DFT results

With MACE-MPA-0 (machine-learned potential), we obtain for Ni3Pd3Sn2 [Pmm2] (remark: without LO-TO splitting) an ω_max(Γ) of 210 1/cm.
With r²SCAN+D3(BJ), we obtain for AlB7As8 [Pmm2] a cell volume per atom of 19 Å^3/atom.
Calculations on Lu2ZrN2S2 [P-6m2] with r2SCAN meta-GGA yield a computed E_g of 1.2 eV.
Calculations on In3AsSb2 [Imm2] (at p = 2 GPa) with PET-OMat-S (machine-learned potential) yield a cell volume per atom of 33 Å^3/atom.
Calculations on MnCo3 [P4/mmm] (+1% biaxial strain in the (001) plane) with DFT (PBEsol) (remark: doubtful) yield a D(E) averaged from about 0.2 eV below to about 0.2 eV above E_F of 1.125 states/eV per atom.
With DFT (PBE), we obtain for Ba2ZrTiO6 [P4/mmm] (-1.5% biaxial strain in the (001) plane) (remark: doubtful) a hole effective mass m_h* harmonically averaged over directions of 1.244 m0.
With rigid-ion Morse (force field), we obtain for Zr4GeO10 [R-3m] a Voigt–Reuss–Hill shear modulus of 137.0 GPa, a Young's modulus E in the Hill approximation of 355.9 GPa, an elastic stiffness coefficient c11 of 451.2 GPa, an elastic stiffness coefficient c12 of 188.4 GPa, an elastic stiffness coefficient c13 of 234.6 GPa and an elastic stiffness coefficient c33 of 441.0 GPa.
Calculations on Ga3NPAs [Imm2] with r2SCAN meta-GGA (remark: without LO-TO splitting) yield an ω_max(Γ) of 472 1/cm.
Calculations on scrutinyite-type SnO2 with DFT (PBEsol) yield a bulk elastic modulus of 183 GPa. Experiment gives it a bulk modulus of 208 GPa (powder, X-ray diffraction in a diamond anvil cell).
Calculations on ordered GaP0.5As0.5 [Cm] (ε_[001] = +1.6%, uniaxial) with GFN1-xTB (tight binding) yield a cell volume per atom of 23 Å^3/atom.
With DFT (PBEsol), we obtain for Ta3Ru2 [P4/mmm] ((100)-plane biaxial strain: +1%, cell clamped out of plane) a D(E) averaged from about 0.2 eV below to about 0.2 eV above E_F of 0.984 states/eV per atom, an E_strain of 4.909 meV atom⁻¹ and a ⟨σ_∥⟩ (tension positive) of 4.984 GPa.
With PBE+D3(BJ), we obtain for Li2ZnCdP2 [P-4m2] (+2% uniaxial strain along [100], other dimensions held) a computed minimum direct band gap of 0.796 eV.